{"compound": "rhombohedral Al3Au2Tl", "space_group": "R-3m", "method": "r2SCAN", "magnetic moment [μ_B/atom]": 0.00}
{"compound": "hexagonal Nd3Rb3S5Se", "space_group": "P63", "method": "r2SCAN", "mean atomic volume [Å³ per atom]": 30.3}
{"compound": "triclinic CuIr5La12O36", "space_group": "P-1", "method": "HSE06", "calculated Eg [eV]": 0.00}
{"compound": "hexagonal HfPd2Pt6", "space_group": "P63/mcm", "method": "r2SCAN", "G [GPa]": 76, "Young modulus [GPa]": 206}
{"compound": "orthorhombic As3Ca3In(100) slab", "space_group": "Pnma", "method": "r2SCAN", "r2SCAN E_ads(H2, molecular) [eV]": -0.12}
{"compound": "CaGdLuO4", "space_group": "Pnma", "method": "an estimate of Ce³⁺'s light (PBEsol ΔSCF and a learned potential's force constants, scaled to measurement)", "estimated Ce³⁺ 5d→4f emission energy [eV]": 2.04}
{"compound": "rhombohedral Ag", "space_group": "R-3m", "method": "r²SCAN+rVV10", "mean atomic volume [Å³ per atom]": 16.9, "measured": "Ag (Fm-3m): volume 16.87 Å³/atom (diffraction)"}
{"compound": "rhombohedral HfN3Y2", "space_group": "R-3m", "method": "r2SCAN", "magnetic moment [μ_B/atom]": 0.00}
{"compound": "tetragonal Al6Au2Co5", "space_group": "P4/mmm", "method": "r2SCAN", "remark": "the magnetic order is undecided", "magnetic moment [μ_B/atom]": 0.00}
{"compound": "monoclinic CaHfLaO6Sc(100) slab", "space_group": "P21", "method": "r2SCAN", "surface energy σ [J m⁻²]": 1.33}
{"compound": "orthorhombic AlGeW6", "space_group": "Pmma", "method": "r2SCAN", "incompressibility [GPa]": 259}
{"compound": "triclinic BCu5GaGe5O18", "space_group": "P1", "method": "r²SCAN+U", "ρ [g/cm3]": 3.59, "E_compound − E_competing phases [meV atom⁻¹]": 109}
{"compound": "monoclinic Ag2AlNiO4", "space_group": "P2/m", "method": "r2SCAN", "remark": "the magnetic order is undecided", "largest site-resolved magnetic moment [μ_B]": 0.95, "net magnetization [T]": 0.13, "modulus of the electron spin polarization P(EF) [%]": 100, "energy change from FM to the most stable non-FM ordering [meV per magnetic atom]": 4}
{"compound": "monoclinic Ba4Ir11Rh12Tb8", "space_group": "P2/m", "method": "r2SCAN", "incompressibility [GPa]": 132}
{"compound": "tetragonal Al9C2Rb2ScSe12(112) slab", "space_group": "P-4m2", "method": "r2SCAN", "ionization potential [eV]": 5.74}
{"compound": "Y2Ta2O5N2", "space_group": "I4122", "method": "r2SCAN", "ρ [g/cm3]": 7.72, "E_compound − E_competing phases [meV atom⁻¹]": 42, "energy of cohesion [eV atom⁻¹]": 7.30}
{"compound": "tetragonal Ba4HfO12Ti3(310) slab", "space_group": "I4mm", "method": "band alignment in G0W0 (on r²SCAN's bands)", "remark": "from the mean of two faces 0.7 eV apart; a learned potential puts a cut that couldn't be used 0.15 J/m² lower; the crystal distorts in a learned potential", "IP (G0W0, most stable surface) [eV]": 6.43, "G0W0 electron affinity [eV]": 2.56}
{"compound": "Cs2MgGeSe4", "space_group": "I-42m", "method": "HSE06+D3", "magnetic moment [μ_B/atom]": 0.00}
{"compound": "CaP2O6", "space_group": "C2/c", "method": "r²SCAN+rVV10", "ρ [g/cm3]": 2.76, "E_compound − E_competing phases [meV atom⁻¹]": 18, "energy of cohesion [eV atom⁻¹]": 5.68, "measured": "CaP2O6 (phase not stated): density 2.82 g/cm³ (298 K)"}
{"compound": "tetragonal La5NaS8", "space_group": "I-4", "method": "HSE06", "calculated Eg [eV]": 2.82}
{"compound": "tetragonal BeCd3Te4(102) slab", "space_group": "I-42m", "method": "r²SCAN+rVV10", "surface energy σ [J m⁻²]": 0.40}
{"compound": "monoclinic AgS2Sb(110) slab", "space_group": "C2/c", "method": "r²SCAN+rVV10", "surface energy σ [J m⁻²]": 0.47}
{"compound": "trigonal In2N3Sc4", "space_group": "P-3m1", "method": "r2SCAN", "ΔEf [eV atom⁻¹]": -1.55}
{"compound": "NaLiBe3O4", "space_group": "P-1", "method": "r2SCAN", "incompressibility [GPa]": 146}
{"compound": "triclinic F12K2MoTe", "space_group": "P1", "method": "G0W0@r²SCAN (with r²SCAN's spin-orbit coupling added)", "calculated smallest direct gap from G0W0 with spin-orbit coupling [eV]": 5.37, "calculated ΔEg (direct minus fundamental, SOC-corrected G0W0) [eV]": 0.03}
{"compound": "tetragonal Ba9Hg2Te9", "space_group": "I4/mmm", "method": "DD-RSH-CAM with spin-orbit coupling", "calculated Eg^dir − Eg (DD-RSH-CAM) [eV]": 0.26}
{"compound": "tetragonal In14N9", "space_group": "I-4m2", "method": "r²SCAN+rVV10", "mean atomic volume [Å³ per atom]": 18.0}
{"compound": "tetragonal F4Li6Mg5O16Sb4", "space_group": "I-4", "method": "r2SCAN", "ΔEf [eV atom⁻¹]": -2.33}
{"compound": "cubic PrRhTe", "space_group": "F-43m", "method": "r²SCANh", "ΔEf [eV atom⁻¹]": -1.33}
{"compound": "K2Sb4O11", "space_group": "C2/m", "method": "r2SCAN", "ΔEf [eV atom⁻¹]": -1.67}
{"compound": "trigonal BaO2Pb", "space_group": "P3121", "method": "r2SCAN", "calculated Eg [eV]": 1.43}
{"compound": "double perovskite AlCa2NbO6(112) slab", "method": "r2SCAN", "surface energy σ [J m⁻²]": 1.51}